Computed values

VTa2NbO8 in Cmm2 (-1% biaxial strain in the (001) plane) was studied in DFT (LDA), where its average DOS within approximately ±0.4 eV of the Fermi level equals 0.476 states/eV per atom, its spin polarization near the Fermi level equals 23.68 % and its maximum atom-resolved spin moment equals 1.961 Bohr magnetons.
Within PET-OMAD-S (machine-learned potential), GeSi2O6 in C2 (-0.8% biaxial strain in the (001) plane) is found to have an average volume per atom of 12.9 A^3/atom.
wurtzite BP in P63mc (+2% biaxial strain in the (0001) plane, other dimensions held) was studied in DFT-PBE, where its average nearest-neighbor distance equals 1.993 angstrom, its shortest P–neighbor distance in the first coordination shell equals 1.993 angstrom and its longest center-to-vertex distance in the P coordination polyhedron equals 1.995 angstrom.
tantalum niobium oxide (TaNbO5) in Pm (-0.75% uniaxial strain along [100]) was studied in PBE0, where its calculated E_g equals 3.76 eV.
zirconium aluminum nitride (Zr4AlN3) in P63/mmc was studied in DFT (LDA), where its average volume per atom equals 13.7 A^3/atom.
gold indium antimonide (Au4InSb) in F-43m (at 2 GPa) was studied in hybrid DFT (HSE06), where its calculated E_g equals 0.00 eV.
Within PBE0, sodium scandium iron oxide (NaSc2FeO6) in R-3 (on the lattice of NaLa2FeO6) is found to have a magnetization M of 0.30 μB per atom.
Ge3ZrSn2O9 in Cmmm was studied in DFT-PBEsol, where its calculated E_g equals 1.62 eV.
CuAu-I ordered InGaAs2 in P-4m2 was studied in DFT (r2SCAN), where its calculated density equals 5.437 g/cm³, its average nearest-neighbor distance equals 2.518 angstrom, its a-axis lattice constant equals 4.156 angstrom, its cell length c equals 5.912 angstrom and its average As-site bond length (4 nearest neighbors) equals 2.552 angstrom.
ScCu2GaO4 in C2/m (on the lattice of ScCu2InO4) was studied in DFT-PBEsol (remark: doubtful), where its static ε_r equals 17.8.
ZnCNi3 in Pm-3m (on the lattice of MgCNi3) was studied in DFT (r2SCAN), where its magnetization M equals 0.06 μB per atom.
scandium indium nitride (ScInN2) in P3m1 (+0.75% biaxial strain in the (0001) plane) was studied in DFT-PBEsol, where its a-axis lattice constant equals 3.562 angstrom, its cell length c equals 5.403 angstrom, its calculated density equals 5.252 g/cm³, its average nearest-neighbor distance equals 2.114 angstrom, its shortest N–neighbor distance in the first coordination shell equals 2.095 angstrom and its longest center-to-vertex distance in the N coordination polyhedron equals 2.182 angstrom.
Within rev-vdW-DF2, zirconium telluride (ZrTe3) in P21/m is found to have an average volume per atom of 29.1 A^3/atom. In the lab, it shows a volume of 28.95 Å³/atom (293 K, diffraction).
magnesium iron oxide (MgFeO2) in Pmmm (+1% biaxial strain in the (001) plane) was studied in DFT (LDA), where its average volume per atom equals 9.2 A^3/atom.
In7GaAs6Sb2 in Pm (+1.6% biaxial strain in the (100) plane) was studied in DFT-PBEsol, where its average volume per atom equals 29.6 A^3/atom.
Within GW (G₀W₀@PBE), cubic BaTiO3 (-1% uniaxial strain along [001]) is found to have a calculated minimum direct band gap of 3.188 eV. Experimentally, unstrained BaTiO3 (Pm-3m) has a band gap of 3.41 eV (thermal gap from high-temperature equilibrium conductivity (above 600 C), conductivity minimum vs PO2).